In experiments on undoped CrCl3 (R-3), the optical gap is 1.76 eV (single crystal, low-temperature absorbance). A neutral missing Cr atom (v(Cr)) in rhombohedral CrCl₃ (space group R-3) (32-atom cell) was studied in HSEsol, where its calculated largest energy gap near the Fermi level equals 1.767 eV, its calculated energy separation between the highest filled and lowest empty states equals 0.915 eV, its total magnetization of the cell equals 0.000 μ_B and its maximum local spin moment equals 2.955 μ_B.
Within PBE, a P substitutional on Si (P(Si)) (site 3 of 5) in monoclinic GeSi₅ (space group P2/m) (1 in 20) is found to have a calculated largest energy gap near the Fermi level of 0.263 eV and a calculated energy separation between the highest filled and lowest empty states of 0.000 eV.
Measurements on Al1.5Ga0.5O3 (alloy, R-3c) find a band gap of 7.88 eV (film, XPS energy-loss onset). A neutral missing O atom (v(O)) (site 6 of 6) in monoclinic ordered Al₁.₅Ga₀.₅O₃ (space group Cm) (30-atom cell) was studied in r2SCAN, where its calculated largest energy gap near the Fermi level equals 3.135 eV and its calculated energy separation between the highest filled and lowest empty states equals 3.135 eV.
trigonal ordered Hf₀.₇₅Ti₀.₂₅SSe (space group P3m1) was studied in PBEsol0, where its calculated largest energy gap near the Fermi level equals 1.438 eV and its calculated energy separation between the highest filled and lowest empty states equals 1.438 eV.
When ZrSiO4 (body-centred tetragonal, I41/amd) is measured, the band gap is 6.5 eV (approximate experimental value). monoclinic ZrSiO₄ (space group C2) was studied in r2SCAN, where its calculated largest energy gap near the Fermi level equals 4.509 eV and its calculated energy separation between the highest filled and lowest empty states equals 4.509 eV.
Neutral Zn on the Mg site (Zn(Mg)) in trigonal ZnCdMgO₃ (space group P3m1) (24-atom cell) was studied in HSE06@PBE, where its calculated largest energy gap near the Fermi level equals 2.102 eV and its calculated energy separation between the highest filled and lowest empty states equals 2.102 eV.
Within LDA, a S substitutional on Cl (S(Cl)) in tetragonal ordered AcOBr₀.₅Cl₀.₅ (space group P4mm) (1 in 4) is found to have a calculated largest energy gap near the Fermi level of 3.418 eV and a calculated energy separation between the highest filled and lowest empty states of 0.026 eV.
Experiment gives Cd0.5Zn0.5S0.5Se0.5 (wurtzite, P63mc) a band gap of 2.45 eV (film, 300 K, optical transmission). Within PBEsol, a boron substitutional on zinc (next to 4 S) in CdZnSSe (space group R3m, no. 160) (1 of 8 replaced) is found to have a calculated largest energy gap near the Fermi level of 0.585 eV and a calculated energy separation between the highest filled and lowest empty states of 0.000 eV.